DFT results

monoclinic AgGaSeS [Cc, No. 9]
functional: HSE06
theoretical minimum direct band gap: 1.85 eV
observed: AgGaSeS (alloy, I-42d): band gap = 2.33 eV (nanostructure, UV-vis absorption edge extrapolation)

CaSc2Te4 [C2/m]
functional: HSE06
theoretical minimum direct band gap: 1.52 eV
theoretical SOC-corrected band gap: 1.05 eV

rhombohedral ZnAlPSe [R3m, No. 160]
functional: HSEsol
theoretical minimum direct band gap: 3.07 eV
theoretical SOC-corrected band gap: 2.70 eV
mass per unit volume: 3.97 g/cc
signed distance to the hull of all other phases (positive above): 13 meV/atom

hexagonal CaIn2P2 [P63/mmc, No. 194]
functional: HSE06
theoretical minimum direct band gap: 1.34 eV

orthorhombic BaZn2O3 [Immm, No. 71]
functional: HSEsol
theoretical minimum direct band gap: 3.74 eV
theoretical SOC-corrected band gap: 3.19 eV
mass per unit volume: 6.80 g/cc
signed distance to the hull of all other phases (positive above): 24 meV/atom

orthorhombic Ag2S3 [Fdd2, No. 43]
functional: HSEsol
theoretical minimum direct band gap: 1.97 eV
theoretical SOC-corrected band gap: 1.93 eV
mass per unit volume: 4.48 g/cc
signed distance to the hull of all other phases (positive above): 56 meV/atom

tetragonal Zn5In2S8 [I-4m2, No. 119]
functional: HSE06
theoretical minimum direct band gap: 2.63 eV
observed: Zn5In2S8 (P3m1): band gap = 2.88 eV (powder, diffuse reflectance)

AuAsO4 [C2/c]
functional: HSEsol
theoretical minimum direct band gap: 3.94 eV
mass per unit volume: 6.04 g/cc
signed distance to the hull of all other phases (positive above): -49 meV/atom

monoclinic CaGd2Te4 [C2/m, No. 12]
functional: HSE06
theoretical minimum direct band gap: 1.85 eV
theoretical SOC-corrected band gap: 1.28 eV

orthorhombic Na3TlO2 [Pnma, No. 62]
functional: HSE06
theoretical minimum direct band gap: 3.08 eV

FeSb3O7 [C2221]
functional: HSE06
theoretical minimum direct band gap: 0.53 eV

orthorhombic CuAlSnS4 [Imma, No. 74]
functional: HSE06
theoretical minimum direct band gap: 1.52 eV
theoretical SOC-corrected band gap: 1.46 eV

cubic Zr3WN6 [I213, No. 199]
functional: HSE06
theoretical minimum direct band gap: 1.96 eV

monoclinic AgV3O8 [P21/m, No. 11]
functional: HSE06
theoretical minimum direct band gap: 2.11 eV

orthorhombic BaGa2B2O7 [Cmcm, No. 63]
functional: HSE06
theoretical minimum direct band gap: 6.06 eV

rhombohedral AgCrSe2 [R3m, No. 160]
functional: HSE06
theoretical minimum direct band gap: 1.93 eV
observed: AgCrSe2 (R3m): smallest direct gap = 0.84 eV (film, 100 nm, optical absorption edge)

TlSe-type TlInTe2
functional: HSE06
theoretical minimum direct band gap: 1.20 eV
theoretical SOC-corrected band gap: 0.98 eV
observed: band gap = 0.86 eV (indirect)

monoclinic K2HfTe3 [C2/m, No. 12]
functional: HSE06
theoretical minimum direct band gap: 2.11 eV

monoclinic ordered Sc2Te0.5S2.5 [C2/m, No. 12]
functional: HSE06
theoretical minimum direct band gap: 0.52 eV

Bi2O2Se [I4/mmm]
functional: HSE06
theoretical minimum direct band gap: 2.13 eV

rhombohedral NaLuTe2 [R-3m, No. 166]
functional: HSE06
theoretical minimum direct band gap: 3.22 eV

monoclinic VSiO3 [C2/c, No. 15]
functional: r²SCAN+rVV10
theoretical minimum direct band gap: 2.09 eV

gamma-GaSe
functional: HSE06+D3
theoretical minimum direct band gap: 1.81 eV
theoretical SOC-corrected band gap: 1.71 eV
mass per unit volume: 5.21 g/cc
signed distance to the hull of all other phases (positive above): -85 meV/atom
observed: band gap = 2.0 eV, band gap = 2.1 eV (Photoluminescence); GaSe (hexagonal, layered): density = 5.03 g/cm³

cubic GeO2 [Pa-3, No. 205]
functional: HSE06
theoretical minimum direct band gap: 3.06 eV
observed: GeO2 (rutile, P42/mnm): band gap = 4.6 eV (single crystal, spectroscopic ellipsometry)

tetragonal SrMg2Ga2N4 [P4/m, No. 83]
functional: HSE06
theoretical minimum direct band gap: 2.87 eV

defect chalcopyrite CdIn2Te4 [I-4, No. 82]
functional: HSE06
theoretical minimum direct band gap: 1.66 eV
theoretical SOC-corrected band gap: 1.35 eV
observed: smallest direct gap = 1.25 eV, band gap = 1.15 eV (indirect)

orthorhombic CsHoCdTe3 [Cmcm, No. 63]
functional: HSE06
remark: 4f levels left out
theoretical minimum direct band gap: 2.26 eV

chalcopyrite CdSiAs2
functional: HSE06+D3
theoretical minimum direct band gap: 1.69 eV
mass per unit volume: 5.24 g/cc
signed distance to the hull of all other phases (positive above): -45 meV/atom
observed: band gap = 1.6 eV (chalcopyrite, 298 K), density = 5.12 g/cm³ (chalcopyrite, from lattice constants)

monoclinic InAlTe3 [Cc, No. 9]
functional: HSE06
theoretical minimum direct band gap: 1.86 eV
theoretical SOC-corrected band gap: 1.43 eV

orthorhombic BaTiO3
functional: HSE06
theoretical minimum direct band gap: 4.19 eV
observed: BaTiO3 (P4mm): smallest direct gap = 3.05 eV (298 K, optical absorption)

cubic Cu(NH3)Cl [I213, No. 199]
functional: HSE06
theoretical minimum direct band gap: 4.50 eV

monoclinic Cd3Te2S [Cc, No. 9]
functional: HSE06
theoretical minimum direct band gap: 1.49 eV